Computed values

cubic cadmium fluoride; DFT (LDA); static relative permittivity 7.4 [experiment: static permittivity 8.33 (300 K, 100 kHz to 10 MHz)]
rock-salt ZnO (space group Fm-3m), -0.5% biaxial strain in the (001) plane; DFT-HSE06; calculated energy band gap 2.70 eV [experiment: ZnO (phase not stated): band gap 3.4 eV (intrinsic, undoped)]
YSeH (space group P-6m2); DFT (LDA) (remark: without LO-TO splitting); highest phonon wavenumber at q = 0 (without LO–TO splitting) 1140 1/cm
Ga7P6As (space group R3m); DFT-PBE; V/N 21.3 Å³/atom
GaAlO<sub>3</sub> (space group R3m), -1% isotropic strain within the (0001) plane; DFT-PBEsol; orientationally averaged effective hole mass (harmonic average) 0.793 m0; E<sub>strain</sub> 3.440 meV/atom; average in-plane stress (tensile positive) -5.424 GPa
In2PAs (space group Cm), -2% uniaxial strain along [100]; GFN1-xTB (tight binding); V/N 27.1 Å³/atom
β-NiMn; WC; net magnetic moment μ 2.15 μB per atom
willemite-II silicon nitride (space group I-43d); BLYP; mean electronic dielectric constant ε<sub>∞</sub> 4.527 [experiment: Si3N4 (amorphous): electronic permittivity 3.8]
AuAg3 (space group Cmmm); DFT-PBE; lattice parameter a 5.879 angstrom; lattice parameter b 8.341 angstrom; unit-cell edge length c 2.908 angstrom; mass density 12.13 g/cm3; average nearest-neighbour interatomic distance 2.908 angstrom
Au<sub>2</sub>AgSn (space group Fm-3m); DFT-PBEsol; calculated energy band gap 0.00 eV
Cd<sub>3</sub>H<sub>4</sub>O<sub>5</sub> (space group P-3m1); rev-vdW-DF2 (remark: without LO-TO splitting); highest phonon wavenumber at q = 0 (without LO–TO splitting) 3673 1/cm
BeS (beryllium sulfide) (space group P6<sub>3</sub>/mmc); DFT-r2SCAN; ΔH<sub>f</sub> -0.65 eV atom⁻¹ [experiment: BeS (F-43m): formation enthalpy -55.8 kcal/mol (298 K)]
Ge<sub>3</sub>N<sub>4</sub> (germanium nitride) (space group I-43d); DFT (LDA); calculated lowest direct bandgap 2.427 eV
GeHf<sub>3</sub>O<sub>8</sub> (space group P-4m2); HSE06@PBE; calculated lowest direct bandgap 6.157 eV
WS<sub>2</sub> (tungsten disulfide) (space group P6<sub>3</sub>/mmc), +2% [11-20] uniaxial strain; PET-MAD-S 1.6+D3(BJ) (machine-learned potential); V/N 18.2 Å³/atom [experiment: unstrained WS2 (P63/mmc): volume 17.68 Å³/atom (diffraction)]
SiIn (space group I-4m2); DFT-PBE; ΔH<sub>f</sub> 0.43 eV atom⁻¹
ScInN<sub>2</sub> (space group P4/mmm); DFT-r2SCAN; V/N 12.1 Å³/atom
Sr<sub>2</sub>ZrSnO<sub>6</sub> (space group P4/mmm), P = 3 GPa; DFT-PBE; lattice parameter a 4.128 angstrom; unit-cell edge length c 8.191 angstrom; mass density 5.724 g/cm3; average nearest-neighbour interatomic distance 2.217 angstrom; min. Sn–1NN distance 2.027 angstrom; longest center-to-vertex distance in the Sn coordination polyhedron 2.064 angstrom
cubic boron nitride, +1% isotropic strain within the (001) plane; DFT-PBE; mass density 3.409 g/cm3; average nearest-neighbour interatomic distance 1.578 angstrom; min. N–1NN distance 1.578 angstrom; longest center-to-vertex distance in the N coordination polyhedron 1.578 angstrom; relative change in the (001) interplanar spacing -0.431 % [experiment: unstrained BN (cubic, zincblende, F-43m): density 3.48 g/cm³ (theoretical density)]
Ge<sub>2</sub>ZrTiO<sub>6</sub> (space group P4mm); DFT-PBE; orientationally averaged effective hole mass (harmonic average) 0.625 m0
Hf<sub>3</sub>SnO<sub>8</sub> (space group P4/mmm); MACE-MPA-0 (machine-learned potential); V/N 11.0 Å³/atom
FeO (iron(II) oxide) (space group F-43m), lattice parameters set to FeN values; DFT-PBE; electronic density of states near the Fermi level (within about 0.2 eV) 1.054 states/eV per atom; mean Fermi speed 2.370 10⁵ m/s; maximum site-projected spin moment 3.303 Bohr magnetons [experiment: FeO (Fm-3m): ordered moment 4.03 μB (for Fe, for the composition Fe₀.₉₉O, at 8 K, by neutron diffraction, on a powder)]
Ta<sub>2</sub>TiVC<sub>4</sub> (space group Pmmm); DFT-PBEsol; V/N 10.3 Å³/atom
TaCrN2 (space group P-3m1); DFT-PBE; calculated energy band gap 0.00 eV
SrAgSF (space group P4/nmm), -3.6% uniaxial strain along [001]; HSE06@PBE; calculated energy band gap 2.40 eV
InGa4ScN6 (space group P3m1); MACE-MPA-0 (machine-learned potential); ΔH<sub>f</sub> -0.57 eV atom⁻¹
Ag<sub>2</sub>CuSn (space group P3m1); PET-OMat-S (machine-learned potential); frequency of the lowest Γ-point optical mode (negative values denote imaginary frequencies) 44.79 1/cm
HfVW (space group Imma); DFT-PBE; mass density 13.22 g/cm3; average nearest-neighbour interatomic distance 2.784 angstrom; lattice parameter a 5.274 angstrom; lattice parameter b 5.299 angstrom; unit-cell edge length c 7.430 angstrom; average Hf-site bond length (16 nearest neighbors) 3.128 angstrom
wurtzite CdO (space group P63mc); DFT-r2SCAN; calculated lowest direct bandgap 0.179 eV [experiment: CdO (Fm-3m): smallest direct gap 2.2 eV]
zinc-blende SiGe (space group F-43m), +3.6% biaxial strain in the (110) plane; PET-MAD-S 1.6 (machine-learned potential) (remark: without LO-TO splitting); highest phonon wavenumber at q = 0 (without LO–TO splitting) 400 1/cm [experiment: Si0.5Ge0.5 (diamond-type random alloy, Fd-3m): highest zone-centre phonon 490 cm⁻¹ (film, 300 K, Raman scattering)]
SnReTe<sub>4</sub> (space group P-6m2); vdW-DF-cx; electronic density of states near the Fermi level (within about 0.2 eV) 0.680 states/eV per atom
InGaN2 (space group P3m1); DFT-PBEsol; V/N 13.4 Å³/atom